## hexagonal MoP
HISS results
V/N: 13.9 Å^3/atom
measured: volume = 14.35 Å³/atom (diffraction)

## Ti-Ta compound TiTa₄ (R-3m, rhombohedral), -3.6% biaxial strain parallel to (0001)
r²SCAN results
relative change in the (0001) interplanar spacing: 3.881 %

## Zr₂Cu₂GeSiSb₂ (P-4m2, tetragonal), at the lattice parameters of Zr₂Cu₂GeSiAs₂
r²SCAN+D3(BJ) results
theoretical E_gap: 0.00 eV

## Cd₅HgSe₄Te₂ (P3m1, trigonal)
HSE06 results
theoretical smallest direct gap: 0.555 eV

## LiCuInAlTe4 (I-4)
HSE06 results
ΔEf: -0.63 eV per atom

## Na₂HfWO₆ (sodium hafnium tungsten oxide) (R-3, rhombohedral)
PBEsol results
ΔEf: -2.57 eV per atom

## La-Fe-Sn compound La₃FeSn (P4mm, tetragonal)
r²SCAN results
lattice constant a: 5.274 Å
lattice parameter c: 5.188 Å
density: 6.803 g/cm³

## Sc₃GaN (scandium gallium nitride) (Pm-3m, cubic)
MS0 results
V/N: 17.0 Å^3/atom

## CsC₄N₃ (P-1, triclinic)
SCAN results
remark: doubtful: it includes the strain energy of another functional's geometry
ΔEf: 0.03 eV per atom

## LaCuNiP₂ (lanthanum copper nickel phosphide) (I-4m2, tetragonal)
r²SCAN results
V/N: 16.5 Å^3/atom

## Al5P2As3 (Cm)
PET-OMAD-S (machine-learned potential) results
elastic Debye temperature θD: 408.3 K

## Al₅P₂As₂Sb (I-4m2, tetragonal)
PET-OMat-S (machine-learned potential) results
elastic tensor component C44: 48.01 GPa
ν_VRH: 0.264
empirically estimated Vickers hardness: 5.757 GPa
longitudinal sound velocity vl (polycrystalline): 6.005 km s⁻¹
S-wave velocity of the polycrystalline material: 3.402 km s⁻¹
elastic Debye temperature θD: 392.6 K

## wurtzite GaN (P63mc), +3% biaxial strain in the (11-20) plane
DD-r²SCANH results
theoretical smallest direct gap: 3.065 eV
measured: unstrained GaN (P63mc): band gap = 3.4 eV (bulk)

## Ba₂ScBiO₆ (barium scandium bismuth oxide) (R-3, rhombohedral)
PBEsol results
remark: doubtful: the cell is unstable against strain in DFT
modulus of elasticity (Hill average): 165.4 GPa
ν_VRH: 0.284
longitudinal sound velocity vl (polycrystalline): 5.555 km s⁻¹
S-wave velocity of the polycrystalline material: 3.052 km s⁻¹
elastic Debye temperature θD: 410.8 K

## ReSTe (F-43m, cubic)
LAK results
remark: doubtful: it includes the strain energy of another functional's geometry
ΔEf: -0.40 eV per atom

## InAl₃P₃As (Amm2, orthorhombic)
GFN1-xTB (tight binding) results
V/N: 22.7 Å^3/atom

## Au₃BiTe₄ (gold bismuth telluride) (C2/m, monoclinic)
r²SCAN results
frequency of the lowest Γ-point optical mode (negative values denote imaginary frequencies): -49.11 cm⁻¹

## white tin (Sn), -1.2% biaxial strain parallel to (100)
r²SCAN results
electron-phonon mass enhancement parameter λ: 0.726
electronic mean free path ℓ at 300 K: 9.358 nm
measured: unstrained Sn (I41/amd): electron–phonon coupling constant = 0.72 (inversion of superconducting tunnelling spectra)

## Rb₂CsIrO₆ (rubidium cesium iridium oxide) (Fm-3m, cubic)
HSE06 results
ΔEf: -0.70 eV per atom

## Nb-Ru-Pt compound NbRuPt₂ (P4/mmm, tetragonal)
PET-MAD-S 1.6 (machine-learned potential) results
ΔEf: -0.58 eV per atom

## CH₂N₄ (P1, triclinic)
rev-vdW-DF2 results
remark: without LO-TO splitting
maximum zone-center phonon frequency (no LO-TO splitting): 3215 cm⁻¹

## TiNbGaC (titanium niobium gallium carbide) (P-6m2, hexagonal)
PBEsol results
density of states within about 0.2 eV of the Fermi energy: 0.309 states/eV per atom
Voigt–Reuss–Hill shear modulus: 114.2 GPa
modulus of elasticity (Hill average): 281.4 GPa
elastic tensor component C11: 323.3 GPa
elastic tensor component C12: 107.2 GPa
elastic tensor component C13: 106.8 GPa

## hexagonal diamond Si (P63/mmc)
HSE06 results
frequency of the lowest Γ-point optical mode (negative values denote imaginary frequencies): 108.0 cm⁻¹

## Hg₂SnGeP₄ (I-4, tetragonal)
N12 results
theoretical E_gap: 0.16 eV